Simulation summary

At the r²SCAN level, SrSnSb2O8 (C2/m) shows a unit-cell edge length a of 8.075 Å, a b of 5.953 Å, a cell length c of 7.595 Å, a theoretical density of 5.269 g/cc, a mean nearest-neighbour distance of 1.947 Å and an interaxial angle β in the conventional cell of 93.89 °.
According to r²SCAN, ZrPd5Ga (P4/mmm) (uniaxially strained by +1% along [001]) has a unit-cell edge length a of 4.003 Å, a cell length c of 7.047 Å, a theoretical density of 10.19 g/cc, a mean nearest-neighbour distance of 2.607 Å, a minimum distance from Ga to its nearest neighbors of 2.521 Å and a d_max from Ga to its first coordination shell of 2.521 Å.
According to r²SCAN, Ag3P11 (Cm) (under biaxial strain of -4.5% in the (001) plane) has a unit-cell edge length a of 12.44 Å, a b of 7.233 Å, a cell length c of 6.757 Å, a theoretical density of 4.062 g/cc, a mean nearest-neighbour distance of 2.229 Å and a minimum distance from Ag to its nearest neighbors of 2.444 Å. When unstrained Ag3P11 (monoclinic, Cm) is measured, the density is 3.88 g/cm³ (X-ray density, X-ray diffraction).
According to r²SCAN, W5P4 (I4/m) has a unit-cell edge length a of 9.372 Å, a cell length c of 3.214 Å, a theoretical density of 12.27 g/cc and a mean nearest-neighbour distance of 2.427 Å.
At the r²SCAN level, Sc4C2SbAs (P-6m2) (under biaxial strain of -1% in the (11-20) plane) shows a unit-cell edge length a of 3.411 Å, a cell length c of 13.45 Å, a theoretical density of 4.859 g/cc, a mean nearest-neighbour distance of 2.450 Å, a minimum distance from As to its nearest neighbors of 2.768 Å and a d_max from As to its first coordination shell of 2.782 Å.
At the r²SCAN level, Ca2Pb (Pnma) (remark: doubtful: two programs disagree under PBEsol) shows a unit-cell edge length a of 7.994 Å. As measured, it has a = 8.072, b = 5.1, c = 9.647 Å (cell quoted from ICSD entry 58920, on the paper's own axes).
According to r²SCAN, AgC2N3 (Pnma) (+1.5% biaxial strain in the (001) plane) has a unit-cell edge length a of 16.29 Å, a b of 3.560 Å, a cell length c of 6.099 Å, a theoretical density of 3.267 g/cc, a mean nearest-neighbour distance of 1.340 Å and a minimum distance from Ag to its nearest neighbors of 2.072 Å. In the lab, AgC2N3 (Pnma) shows a = 16.133, b = 3.612, c = 5.983 Å (diffraction, on the paper's own axes).
According to r²SCAN, Ti3RuZn2 (P4/mmm) (uniaxially strained by +2% along [001]) has a unit-cell edge length a of 3.082 Å, a cell length c of 9.515 Å, a theoretical density of 6.896 g/cc, a mean nearest-neighbour distance of 2.684 Å, a minimum distance from Ru to its nearest neighbors of 2.654 Å and a d_max from Ru to its first coordination shell of 2.654 Å.
At the r²SCAN level, SrCuO2 (Cmcm) (at 20 GPa) shows a unit-cell edge length a of 3.235 Å, a b of 15.87 Å, a cell length c of 3.807 Å, a theoretical density of 6.224 g/cc, a mean nearest-neighbour distance of 1.991 Å and a minimum distance from Cu to its nearest neighbors of 1.854 Å. Measurements on SrCuO2 (Cmcm) at ambient pressure find a density of 5.32 g/cm³ (single crystal, X-ray density). Measurements on SrCuO2 (orthorhombic, zigzag Cu-O chains, Cmcm) find a = 3.574, b = 16.332, c = 3.911 Å (powder X-ray diffraction, on the paper's own axes).
According to r²SCAN, SnSeO5 (C2/c) has a unit-cell edge length a of 6.996 Å, a b of 8.791 Å, a cell length c of 7.185 Å, a theoretical density of 4.582 g/cc, a mean nearest-neighbour distance of 1.733 Å and an interaxial angle β in the conventional cell of 114.4 °.
According to r²SCAN, In2NP (P3m1) (P3m1 ordered phase, 50% dissimilar pairs) has a unit-cell edge length a of 3.840 Å, a cell length c of 12.77 Å, a theoretical density of 5.592 g/cc and a mean nearest-neighbour distance of 2.275 Å.
According to r²SCAN, cubic inverse perovskite Ca3GeO has a unit-cell edge length a of 4.715 Å, a theoretical density of 3.308 g/cc, a mean nearest-neighbour distance of 2.553 Å, a minimum distance from O to its nearest neighbors of 2.358 Å and a d_max from O to its first coordination shell of 2.358 Å. Experimentally, Ca3GeO (Pm-3m) has a = 4.728 Å (diffraction).
According to r²SCAN, monoclinic yttrium oxide has a unit-cell edge length a of 13.95 Å, a b of 3.490 Å, a cell length c of 8.614 Å, a theoretical density of 5.450 g/cc, a mean nearest-neighbour distance of 2.234 Å and an interaxial angle β in the conventional cell of 100.2 °. Experimentally, it has a = 13.892, b = 3.494, c = 8.614 Å (synchrotron powder XRD, on the paper's own axes) and a density of 5.41 g/cm³ (monoclinic, theoretical (X-ray) density).
According to r²SCAN, Li4CrFe3O8 (P2/m) (under biaxial strain of -2.4% in the (001) plane) has a unit-cell edge length a of 4.963 Å, a b of 5.730 Å, a cell length c of 5.142 Å, a theoretical density of 4.502 g/cc, a mean nearest-neighbour distance of 2.022 Å and a minimum distance from Li to its nearest neighbors of 2.088 Å.
According to r²SCAN, Nb2V2PdIn (Cmm2) (uniaxially strained by -0.8% along [010]) has a unit-cell edge length a of 3.378 Å, a b of 13.61 Å, a cell length c of 8.508 Å, a theoretical density of 8.643 g/cc, a mean nearest-neighbour distance of 2.660 Å and a minimum distance from Pd to its nearest neighbors of 2.677 Å.
At the HSE level, BaSiO3 (R-3m) shows a unit-cell edge length a of 5.535 Å, a cell length c of 19.93 Å, a theoretical density of 6.032 g/cc, a mean nearest-neighbour distance of 2.003 Å, a minimum distance from O to its nearest neighbors of 1.785 Å and a d_max from O to its first coordination shell of 1.854 Å. As measured, BaSiO3 (monoclinic) has a density of 4.4 g/cm³.
According to r2SCAN+D3(BJ), ordered Hf0.5Ti0.5Br3 (P-31m) (under biaxial strain of +1.5% in the (11-20) plane) has a unit-cell edge length a of 6.736 Å, a cell length c of 6.171 Å, a theoretical density of 4.886 g/cc, a mean nearest-neighbour distance of 2.612 Å and a relative change in the (11-20) interplanar spacing of -0.638 %.
At the r²SCAN level, Li3AcAs2 (P-3m1) shows a unit-cell edge length a of 4.427 Å, a cell length c of 7.261 Å, a theoretical density of 5.358 g/cc and a mean nearest-neighbour distance of 2.759 Å.
According to r2SCAN+D3(BJ), C6H6N2OS2 (P21) has a unit-cell edge length a of 9.024 Å, a b of 4.688 Å, a cell length c of 10.04 Å, a theoretical density of 1.622 g/cc, a mean nearest-neighbour distance of 1.213 Å and an interaxial angle β in the conventional cell of 116.1 °.
At the r2SCAN+rVV10 level, carbon diselenide (Pa-3) (at 6 gigapascals) shows a unit-cell edge length a of 6.404 Å, a theoretical density of 4.298 g/cc, a mean nearest-neighbour distance of 1.685 Å, a minimum distance from C to its nearest neighbors of 1.685 Å, a d_max from C to its first coordination shell of 1.685 Å and a volumetric strain of -25.43 %.
At the r²SCAN level, In4SiS4 (Cc) shows a unit-cell edge length a of 13.84 Å, a b of 11.01 Å, a cell length c of 6.738 Å, a theoretical density of 4.381 g/cc, a mean nearest-neighbour distance of 2.437 Å and an interaxial angle β in the conventional cell of 114.7 °.
According to r²SCAN, Sr2CoAuIn4 (Amm2) (remark: doubtful: the k-mesh, or the interpolation on it, may be too coarse) has a unit-cell edge length a of 7.898 Å and a cell length c of 11.35 Å.
At the r²SCAN level, Sn3Ge2Si7 (P3m1) (under biaxial strain of +1% in the (11-20) plane) shows a unit-cell edge length a of 4.103 Å, a cell length c of 20.20 Å, a theoretical density of 3.964 g/cc, a mean nearest-neighbour distance of 2.444 Å, a minimum distance from Si to its nearest neighbors of 2.355 Å and a d_max from Si to its first coordination shell of 2.624 Å.
According to r2SCAN+D3(BJ), bismuth germanate (I4/mmm) has a unit-cell edge length a of 3.698 Å, a cell length c of 32.88 Å, a theoretical density of 9.200 g/cc, a mean nearest-neighbour distance of 1.996 Å, a minimum distance from O to its nearest neighbors of 1.743 Å and a d_max from O to its first coordination shell of 2.267 Å. Experimentally, Bi4Ge3O12 (phase not stated) has a density of 7.13 g/cm³ (cubic).
According to GGA-PBEsol, Co5GaC2 (Immm) (under biaxial strain of +0.5% in the (001) plane) has a unit-cell edge length a of 2.834 Å, a b of 4.976 Å, a cell length c of 10.63 Å, a theoretical density of 8.602 g/cc, a mean nearest-neighbour distance of 2.012 Å and a minimum distance from C to its nearest neighbors of 1.913 Å.
At the r²SCAN level, BeZn3TeS3 (R3m) (Cm ordered phase, 50% dissimilar pairs) shows a unit-cell edge length a of 7.708 Å, a cell length c of 9.422 Å, a theoretical density of 4.399 g/cc and a mean nearest-neighbour distance of 2.266 Å.
At the HSE level, YAB (YAl3B4O12) (R32) (at 12 gigapascals) shows a unit-cell edge length a of 9.163 Å, a cell length c of 7.009 Å, a theoretical density of 3.959 g/cc, a mean nearest-neighbour distance of 1.475 Å, a minimum distance from B to its nearest neighbors of 1.354 Å and a d_max from B to its first coordination shell of 1.366 Å. Experiment gives YAl3B4O12 (huntite type, R32) at ambient pressure a = 9.295, c = 7.243 Å (single crystal, X-ray diffraction) and a density of 3.72 g/cm³ (single crystal).
At the r²SCAN level, Ti4MoCu3 (P4/mmm) shows a unit-cell edge length a of 3.134 Å, a cell length c of 12.07 Å, a theoretical density of 6.698 g/cc and a mean nearest-neighbour distance of 2.674 Å.
At the HSE06+D3 level, C16H4Br4N4 (P-1) (under biaxial strain of +1.2% in the (100) plane) shows a unit-cell edge length a of 5.981 Å, a b of 6.156 Å, a cell length c of 11.49 Å, a theoretical density of 2.354 g/cc, a mean nearest-neighbour distance of 1.339 Å and a minimum distance from Br to its nearest neighbors of 1.873 Å.
At the HSE level, Ca2Si3O8 (C2/m) (under biaxial strain of +1% in the (001) plane) shows a unit-cell edge length a of 11.12 Å, a b of 5.635 Å, a cell length c of 4.645 Å, a theoretical density of 3.556 g/cc, a mean nearest-neighbour distance of 1.832 Å and a minimum distance from Ca to its nearest neighbors of 2.253 Å.
At the GGA-PBEsol level, URhIn (P-62m) (under biaxial strain of +1% in the (0001) plane) shows a unit-cell edge length a of 7.191 Å, a cell length c of 4.051 Å, a theoretical density of 12.52 g/cc, a mean nearest-neighbour distance of 2.799 Å, a minimum distance from U to its nearest neighbors of 2.961 Å and a d_max from U to its first coordination shell of 3.306 Å.
At the HSE level, SrCu2GeS4 (P3_221) (uniaxially strained by +1.5% along [11-20]) shows a unit-cell edge length a of 6.170 Å, a cell length c of 15.24 Å, a theoretical density of 4.083 g/cc, a mean nearest-neighbour distance of 2.355 Å, a minimum distance from Sr to its nearest neighbors of 3.114 Å and a d_max from Sr to its first coordination shell of 3.920 Å. As measured, unstrained SrCu2GeS4 (trigonal) has a density of 4 g/cm³ (directly measured, not X-ray).